When Na3SH (space group Pm-3m) is calculated with LDA, the atomic volume is 16 A^3/atom.
When SiW (space group P4/nmm) is calculated with r2SCAN, the atomic volume is 14 A^3/atom.
We ran r2SCAN+D3(BJ) on orthorhombic GaPSc₂ (space group Cmcm) and found that its atomic volume is 19 A^3/atom.
When hexagonal Sc₂Sn (space group P6₃/mmc) is calculated with r2SCAN, the atomic volume is 23 A^3/atom.
We ran HSE06+D3(BJ) on orthorhombic sulphur (space group C222₁) and found that its atomic volume is 24 A^3/atom. Experiment gives S (Fddd) a volume of 25.76 Å³/atom (298 K, diffraction).
We ran r2SCAN on LaCuSeTe (space group R-3m) and found that its atomic volume is 27 A^3/atom.
We ran r2SCAN+rVV10 on VCo (space group Cmmm) and found that its atomic volume is 11 A^3/atom.
When orthorhombic AlTi₄W₃ (space group Pmmm) is calculated with PBEsol, the atomic volume is 16 A^3/atom.
We ran LDA on orthorhombic Cu₂O₃Sr (space group Cmmm) (at 15 GPa) and found that its atomic volume is 11 A^3/atom.
We ran HSE06 on orthorhombic MoPt₃ (space group Pmmm) and found that its atomic volume is 15 A^3/atom.
We ran LDA on monoclinic Co₃CsK₂Se₆ (space group C2/m) and found that its atomic volume is 21 A^3/atom.
When orthorhombic PdV (space group Pmma) (-0.75% [100] uniaxial strain) is calculated with HSE12, the atomic volume is 14 A^3/atom.